DFT results

[PBE] silver aluminium telluride (space group P-3m1, #164), +1.5% biaxial strain in the (0001) plane: V/N = 26 A^3/atom [experiment: unstrained AgAlTe2 (I-42d): volume 29.31 Å³/atom (diffraction)]
[rev-vdW-DF2] ordered MoSe0.5Te1.5 (space group P-6m2, #187), +1% biaxial strain in the (0001) plane: V/N = 24 A^3/atom
[PBE] PdNiSi2 (space group Pmn21): V/N = 14 A^3/atom
[r²SCAN] TaNbV2O10 (space group Pm), -2.4% biaxial strain in the (100) plane: V/N = 13 A^3/atom
[PBEsol] GeBiInTe4 (space group I-4m2, #119), at 2 GPa: V/N = 31 A^3/atom
[PBE] ordered PbS0.5Se0.5 (space group Pmm2, #25), +0.5% uniaxial strain along [010]: V/N = 29 A^3/atom
[PET-OMAD-S (machine-learned potential)] AgCuGa2Se4 (space group I-4, #82), at 1.5 GPa: V/N = 22 A^3/atom
[PBEsol] GaAl2BAs4 (space group P3m1): V/N = 21 A^3/atom
[PBEsol] Ti2Ga (space group P6_3/mmc, #194), +2% uniaxial strain along [11-20]: V/N = 16 A^3/atom [experiment: unstrained Ti2Ga (P63/mmc): volume 16.15 Å³/atom (diffraction)]
[PBEsol] In2S2Se (space group Cc, #9), -3% biaxial strain in the (001) plane: V/N = 22 A^3/atom
[PBEsol] Sn4ZnSe5 (space group I4/mmm, #139), at 2 GPa: V/N = 24 A^3/atom
[PBEsol] Al2NP (space group P3m1): V/N = 15 A^3/atom
[TPSS] rocksalt hafnium mononitride: V/N = 12 A^3/atom [experiment: volume 11.53 Å³/atom (diffraction)]
[PET-OMAD-S+D3(BJ) (machine-learned potential)] cubic lanthanum oxide fluoride (space group F-43m, #216): V/N = 16 A^3/atom [experiment: LaOF (R-3m): volume 15.96 Å³/atom (diffraction)]
[r²SCAN+rVV10] RuIr (space group P-6m2, #187), -1% biaxial strain in the (0001) plane: V/N = 14 A^3/atom
[LDA] Tl2FBr (space group P4/mmm, #123): V/N = 28 A^3/atom
[PBEsol] BaSrZnO3 (space group Imm2, #44): V/N = 16 A^3/atom
[GFN1-xTB (tight binding)] ordered In0.75Al0.25P0.25As0.75 (space group P3m1, #156): V/N = 26 A^3/atom
[MACE-MPA-0 (machine-learned potential)] AgNi2Al (space group P3m1), -1.2% biaxial strain in the (10-10) plane: V/N = 13 A^3/atom
[PW91] Ruddlesden-Popper distrontium titanate (space group I4/mmm, #139), -1% biaxial strain in the (110) plane: V/N = 14 A^3/atom [experiment: unstrained Sr2TiO4 (I4/mmm): volume 13.58 Å³/atom (diffraction)]
[MACE-MPA-0 (machine-learned potential)] Sn3Zn2O5 (space group R-3m, #166): V/N = 14 A^3/atom
[LDA] Hf3Ti2Ga3 (space group P63/mcm): V/N = 17 A^3/atom
[SevenNet-0 (machine-learned potential)] CoNi3Pt8 (space group Pm-3m, #221): V/N = 16 A^3/atom
[revPBE] AgMg4As3 (space group P-6m2, #187): V/N = 24 A^3/atom